First-principles data

| formula | space group | method | calculated band gap [eV] | experiment |
|---|---|---|---|---|
| monoclinic Mg3HfSn4I18 | #5 | hybrid DFT (HSE06) | 2.29 | - |
| trigonal Mg7Ru2O9 | #162 | hybrid DFT (HSE06) | 2.88 | - |
| KCuHfSe3 | P21/m | hybrid DFT (HSE06) | 1.21 | band gap = 1.3 eV (powder, diffuse reflectance) |
| monoclinic ZnIn2SnN4 | #7 | hybrid DFT (HSE06) | 1.01 | - |
| Y2Zr5O12S | P21/m | hybrid DFT (HSE06) | 4.56 | - |
| NbSbO4 | C2/c | hybrid DFT (HSE06) | 3.20 | NbSbO4 (Pna21): band gap = 3.1 eV (powder) |
| trigonal Y2O2(CN2) | #164 | DD-r2SCANH with spin-orbit coupling | 6.18 | - |
| cubic Ba2AuAs | #225 | hybrid DFT (HSE06) | 0.92 | - |